Computed values

MACE-MPA-0 (machine-learned potential) run on BiSb3STe3Se2 in Cm (remark: doubtful: it includes the strain energy of another functional's geometry) finished: E_mix (ref. BiSb3STe5 and BiSb3SSe5, both Cm) = 17.95 meV/atom
r²SCAN run on Ag (metallic silver), (111) surface slab, ~9 Å thick, outermost Ag replaced by Cu finished: workfunction = 4.53 eV
GGA-PBEsol run on hexagonal MoAl5(10-10) in #182, 8.5 Å thin film finished: mean nearest-neighbour distance = 2.667 Å, film thickness (nucleus to nucleus) = 7.108 Å, min. internuclear distance = 2.602 Å
GGA-PBE run on monoclinic Zr2TiN3 in #10 finished: a = 5.509 Å, lattice constant b = 3.183 Å, c = 7.787 Å
PBE0@PBE run on rock-salt RbF in Fm-3m finished: calculated widest band gap in the vicinity of the Fermi level = 8.562 eV, calculated E_gap (HOMO-LUMO) = 8.562 eV [expt.: band gap 10.3 eV]
SevenNet-l3i5 (machine-learned potential) run on orthorhombic Mg2ZnO3(010) in #71, 8.6 Å thin film finished: γ_surf = 0.75 J m-2
PET-OMat-S (machine-learned potential) run on hexagonal NbSSe in #187, Cl-on-Se substitution (Cl_Se), substituted fraction x = 1/8 (remark: doubtful: it includes the strain energy of another functional's geometry) finished: substitution energy = -1.10 eV
rev-vdW-DF2 run on monoclinic ordered GeS0.25Se0.25Te0.5 in #6 finished: calculated direct band gap = 0.204 eV
r2SCAN+rVV10 run on fluorite-type scandium(II) hydride(110), 10.0 Å thin film finished: electronic density of states near the Fermi level (within about 0.2 eV) = 0.242 states/eV per atom
GGA-PBE run on PdTa2S6, 2D slab (remark: doubtful) finished: electronic density of states near the Fermi level (within about 0.4 eV) = 0.133 states/eV per atom
GGA-PBE run on monoclinic Ir2PtPd2Ni3Si4 in #6 finished: ρ = 11.27 g cm⁻³, mean nearest-neighbour distance = 2.337 Å, a = 5.881 Å, lattice constant b = 3.761 Å, c = 7.198 Å, conventional unit cell angle β = 90.43 degrees
RPBE run on orthorhombic HfWO4(010) in #65, 10.5 Å thin film finished: calculated energy gap = 0.00 eV
DFT-LDA run on trigonal Hf2CN(10-10) in #164, 8.2 Å thin film finished: workfunction = 3.04 eV
PET-MAD-S 1.6 (machine-learned potential) run on hexagonal NbVN2 in #174 finished: mean atomic volume = 10.5 Å3/atom
r²SCAN run on monoclinic ordered In0.25Al0.375Ga0.375As in #5 finished: ρ = 4.807 g cm⁻³, mean nearest-neighbour distance = 2.475 Å, a = 11.55 Å, lattice constant b = 11.58 Å, c = 8.167 Å, conventional unit cell angle β = 134.9 degrees
SevenNet-l3i5+D3(BJ) (machine-learned potential) run on trigonal In3As2Sb in #156 finished: mean atomic volume = 30.7 Å3/atom